DFT results

DFT-r2SCAN gives CdSr2H4F2 (space group I4/mmm, tetragonal) a V/N of 13.4 Å^3/atom.

AMSET without the carriers' screening of phonons (r²SCAN's bands fitted to HSE06's, with spin-orbit coupling) gives ordered AuIn0.5Al0.5Te2 (space group I222, orthorhombic) (temperature: 600, bands: hse06, carriers: holes, doping: 19) a Seebeck coefficient calculated with AMSET at 600 K and a hole concentration of 10¹⁹ cm⁻³ of 450 μV K⁻¹, a (S²σ)_max for hole doping (AMSET, T = 600 K) of 14.3 μW/(cm K²), a doping-optimised p-type AMSET power factor along the most favourable axis at 600 K of 27.0 μW/(cm K²), a best-to-worst-axis S²σ ratio at 600 K from AMSET, at the hole concentration that maximises the best-axis S²σ of 4.6 and a dimensionless figure of merit at 600 K, optimized over hole concentration, for an assumed phonon thermal conductivity of 0.56.

DFT-r2SCAN predicts that Sc2KTe4(001) (space group P2/m, monoclinic) has an E_surf of 0.19 J/m².

r²SCAN+rVV10 gives Ba3LaZr2Ti2N8 (space group Cm) a ρ_calc of 5.96 g/cm³, an E_hull (compound itself excluded from the hull) of 45 meV per atom, a cohesive energy Ec of 6.05 eV/atom and a DOS(EF) of 0.28 per eV per atom.

r²SCAN+U gives Cu2AsO4 (space group P-1) a net magnetization of 0.00 μB/atom.

rev-vdW-DF2 predicts that CaBi2 (space group Cmcm) has a formation energy of -0.59 eV/atom.

DFT-r2SCAN predicts that Gd2AsO2 (space group Cmce) has a V/N of 19.6 Å^3/atom.

DFT-r2SCAN gives Al3AsS6(10-10) (space group P6_3, hexagonal) an IP of 6.85 eV.

In the lab, VO (Fm-3m) shows a volume of 8.57 Å³/atom (diffraction). DFT-r2SCAN predicts that VO (space group Pm-3m, cubic) has a V/N of 9.9 Å^3/atom.

DFT-r2SCAN gives CdTl2GeTe4 (space group I-42m, tetragonal) a net magnetization of 0.00 μB/atom.

r²SCAN+rVV10 predicts that Nb3Er3Sr4Ba2O18 (space group C2/m, monoclinic) (remark: 4f moments left out) has a net magnetization of 0.00 μB/atom.

strained cells' levels (r²SCAN, without spin-orbit coupling) gives Sn4Te3Se (space group Pm) (temperature: 900, bands: hse06, carriers: electrons, doping: 19) an electron deformation potential of 5.0 eV.

r²SCAN+U with the gap of HSE06, with independent particles gives Rh2WO6 (space group P312) a thin-film extinction coefficient (k) at λ = 365 nm of 1.30 and a Re(ñ) of the film at 365 nm of 3.56.

DFT-r2SCAN predicts that PdSc2Si3 (space group Fmmm, orthorhombic) has a formation energy of -0.80 eV/atom.

r²SCAN0 gives Y2W3O12 (space group P-1) a V/N of 16.3 Å^3/atom.

Boltzmann equation in PET-MAD, on a structure that the potential relaxed and DFT didn't predicts that IrCoZrHfSb2 (space group P3m1, trigonal) (temperature: 300) has a wave-like tunneling fraction of κL at 300 K from the Boltzmann transport equation with a machine learning potential of 2.71 %, a fractional four-phonon scattering rate Γ4/Γ_tot of heat-carrying phonons at 300 K from the Boltzmann transport equation (BTE) using an ML interatomic potential of 3.7 %, a thermal-conductivity-weighted median phonon mean free path at 300 K from the BTE with a machine-learning interatomic potential of 44.1 nm, an a-axis lattice thermal conductivity at 300 K (BTE, machine-learned potential) of 9.11 W/m·K, a phononic thermal conductivity κph parallel to the crystallographic b axis at 300 K from the BTE with a machine learning potential (MLP) of 9.11 W/m·K and a c-axis κ_lat at 300 K from Boltzmann transport with a machine-learned force field of 6.39 W/m·K.

DFT-PBEsol predicts that YTa2NbO6 (space group Cmcm) has a computed lowest direct bandgap of 1.32 eV and a computed energy gap including spin-orbit interaction of 1.27 eV.

r²SCAN+D4 gives Zr4N4SCl2 (space group R-3m, rhombohedral) a computed Eg of 1.41 eV.

DFT-r2SCAN gives Bi3Ga2Ba4P3 (space group Ama2, orthorhombic) (wavelength: 555, thickness: 200) a plasma energy (minimum over polarisation directions) of 0.20 eV, a principal plasma energy ratio ħω_p,mid/ħω_p,max of 0.98, a reflectance (555 nm) of 29 %, a plasmonic FOM (−Re ε/Im ε) at 555 nm of 0.00, a L* of 61 and an a* value of 1.

G0W0@r²SCAN, without spin-orbit coupling predicts that TiSi39C40 (space group Pm, monoclinic) (wavelength: 355, thickness: 2000, diameter: 80, bias: 5, gap: G0W0, bands: semilocal) has a computed absorber energy bandgap (Eg) in the photodiode of 3.25 eV.

DFT-r2SCAN predicts that ordered Mg0.5Zn0.5F2 (space group I-4m2, tetragonal) has a shear modulus of 27 GPa and a Young modulus of 73 GPa.

DFT-r2SCAN gives Ga2Ba3Ge4 (space group P-62m, hexagonal) a ρ_calc of 5.60 g/cm³, an E_hull (compound itself excluded from the hull) of 10 meV per atom, a cohesive energy Ec of 3.67 eV/atom and a DOS(EF) of 0.30 per eV per atom.

DFT-HSE06 gives IrB (space group F-43m) a formation energy of 0.03 eV/atom.

r²SCAN+rVV10 predicts that MgLuLi4P3 (space group R3m, rhombohedral) has a net magnetization of 0.00 μB/atom.

phonons alone in r²SCAN, at 300 K gives Be15Cu2Mg2 (space group R-3m, rhombohedral) (spin-orbit: if heavy) an intrinsic (phonon-limited) resistivity ρ at 300 K of 23.82 μΩ cm and an electron MFP at 300 K (r²SCAN, incl. SOC correction if any) of 6.4 nm.

DFT-HSE06 gives Zr3Ce4Pb3O20 (space group Pmm2, orthorhombic) a V/N of 12.6 Å^3/atom.

PBE0 predicts that fluorite CaF2 has a net magnetization of 0.00 μB/atom.

DFT-PBEsol predicts that the (221) surface of Li2AgAu (space group Fm-3m) has an E_surf of 0.89 J/m².

DFT-r2SCAN gives Hf2Ba2Ge3O12 (space group I4_1/acd, tetragonal) a ρ_calc of 6.23 g/cm³, an E_hull (compound itself excluded from the hull) of 100 meV per atom and a cohesive energy Ec of 6.00 eV/atom.

DFT-r2SCAN gives HfGeO4 (space group Cmmm, orthorhombic) (temperature: 300, grain: 20) a lattice thermal conductivity along the c axis at 300 K (BTE, r2SCAN) of 25.01 W/m·K.

DFT-r2SCAN predicts that AlCu4Si (space group P2_1/m, monoclinic) (spin-orbit: if heavy) has a r2SCAN resistivity of a square wire of width 8 nm at 300 K, including any spin-orbit correction of 15.8 μΩ cm.

r²SCAN+U predicts that MoCu2O4 (space group R-3, rhombohedral) has a formation energy of -1.31 eV/atom.